DFT results

rhombohedral Bi2AlFeO6 in R3, no. 146, uniaxial strain ε = -1.5% along [0001] by HSEsol (remark: not the ground state) => calculated bandgap 3.1 eV
tetragonal lanthanum aluminum germanide in I4_1md, no. 109 by PBE => mean atomic volume 24 Å3/atom; vs lab value: volume = 23.23 Å³/atom (diffraction)
rock-salt scandium monoselenide by PET-MAD-S 1.6 (machine-learned potential) (remark: doubtful: it includes the strain energy of another functional's geometry) => energy relative to the P-3m1 phase -143.6 meV per atom
monoclinic InBAl2As4 in Pm, no. 6, uniaxial strain ε = -2.4% along [100] by GLLB-SC => calculated smallest direct gap 1.009 eV
rhombohedral BaSc2B2O7 in R32, no. 155 by PBEsol => E_f -3.0 eV/atom
hexagonal AuFeP in P-62m, no. 189 by PET-OMat-S (machine-learned potential) => E_f 0.3 eV/atom
Fe2Co3Cu3 in P4mm by SevenNet-0 (machine-learned potential) => elastic stiffness coefficient c44 82.23 GPa
trigonal selenium in P3_121, no. 152, +1.5% isotropic strain within the (0001) plane by PBE+D3(BJ) => mh* (harmonic average over directions) 0.263 m_e, elastic strain energy 0.969 meV per atom, mean in-plane stress (negative in compression) 0.408 GPa; vs lab value: unstrained Se (trigonal, P3121): hole mass = 1.4 m_e (density-of-states)
orthorhombic niobium pentoxide in Pmmn, no. 59 by PBEsol => calculated smallest direct gap 2.836 eV; vs lab value: Nb2O5 (orthorhombic, Pbam): band gap = 3.5 eV
tetragonal GaAlN2 in I4_1/amd, no. 141 by LDA (remark: doubtful: it includes the strain energy of another functional's geometry) => E_f -0.9 eV/atom
BaSrCaMgSn2O8 in P3m1 by r2SCAN (remark: doubtful) => mh* (harmonic average over directions) 1.848 m_e
InGaAl2Sb4 in P-42m by PBE (remark: doubtful: the gap is so narrow that the bands may be inverted) => effective mass of electrons 0.02 m_e
trigonal YHfZr3AlN2 in P3m1, no. 156, under 15 GPa by PBEsol => mean atomic volume 16 Å3/atom
cubic LaPdSn in F-43m, no. 216 by WC => calculated bandgap 0.0 eV
gallium telluride, two-dimensional crystal, +1.2% in-plane biaxial strain by HSE06@PBE => ionization energy 5.6 eV
Fe2CoNi in P-6m2, +2% biaxial strain in the (11-20) plane, other dimensions held by PET-OMat-S (machine-learned potential) => elastic strain energy 7.383 meV per atom, mean in-plane stress (negative in compression) 3.921 GPa